First-principles data

Within GGA-PBEsol, Ba₂SbBr in R-3m, rhombohedral is found to have a θD^el of 156.2 K.
Within HSEsol, VCoGe₂ in P4/nmm, tetragonal is found to have a density of electronic states g(E) within roughly 0.2 eV on either side of the Fermi level of 0.398 states/eV per atom.
Pb₃MgSe₄ in R-3m, rhombohedral was studied in GGA-PBEsol, where its mean atomic volume equals 26.4 Å3/atom.
HfSnPtTe₆ in Cm, monoclinic was studied in MACE-MPA-0 (machine-learned potential) (remark: without LO-TO splitting), where its highest optical phonon frequency at Γ equals 157 cm^-1.
Co₃Ni₃Sn₂ in Pm, monoclinic was studied in HISS, where its density of electronic states g(E) within roughly 0.2 eV on either side of the Fermi level equals 0.263 states/eV per atom, its electron spin polarization in an energy window around EF equals -2.98 % and its largest local magnetic moment (spin contribution) equals 1.890 μ_B.
Within PET-OMat-S (machine-learned potential), Li₂MgNi₃H₉ in P-3m1, trigonal (+3% (0001) biaxial strain) is found to have a mean atomic volume of 7.3 Å3/atom.
Within r2SCAN+rVV10, 1T-TiSeS in P3m1 is found to have a bulk modulus of 39 GPa.
Mo3Pt5 in Pmm2 (+3.6% uniaxial strain along [100]) was studied in AM05, where its theoretical bandgap equals 0.00 eV.
Y₂BiC₂ in I4/mmm, tetragonal (constrained to the Y₂BiO₂ lattice) was studied in WC, where its density of electronic states g(E) within roughly 0.2 eV on either side of the Fermi level equals 0.749 states/eV per atom.
Within GGA-PBEsol, Pd₂AgCu₃ in I4/mmm, tetragonal is found to have a mean atomic volume of 13.3 Å3/atom.
Ag₂Bi₂ZrO₄Se₂ in I4/mmm, tetragonal was studied in r2SCAN+D3(BJ), where its density equals 8.729 g cm⁻³, its average nearest-neighbor distance ⟨dNN⟩ equals 2.446 angstrom, its unit cell dimension a equals 3.818 angstrom, its c lattice constant equals 24.72 angstrom and its average of the 8 shortest interatomic distances from the Ag site equals 2.730 angstrom.
C₄Cl₆Ge₂O₄Ru in P2₁/c, monoclinic (P = 3 GPa) was studied in optPBE-vdW, where its effective mass of electrons equals 6.86 m0.
As measured, unstrained LuTaO4 (P2/c) has a volume of 11.92 Å³/atom (diffraction). Within HSE, M-type lutetium orthotantalate (-0.5% (001) biaxial strain) is found to have a mean atomic volume of 11.9 Å3/atom.
Within GGA-PBEsol, ordered Sn₀.₅Ge₀.₅Pb₃ in Pmm2, orthorhombic is found to have a density of electronic states g(E) within roughly 0.2 eV on either side of the Fermi level of 0.274 states/eV per atom.
Cu₄B₄TeSSe₆ in P1, triclinic was studied in GGA-PBEsol, where its effective mass of electrons equals 0.40 m0.
FeCo₃ in P4/mmm, tetragonal (constrained to the FeRu₃ lattice) was studied in HISS, where its density of electronic states g(E) within roughly 0.4 eV on either side of the Fermi level equals 0.236 states/eV per atom, its electron spin polarization in an energy window around EF equals 26.86 % and its largest local magnetic moment (spin contribution) equals 3.705 μ_B.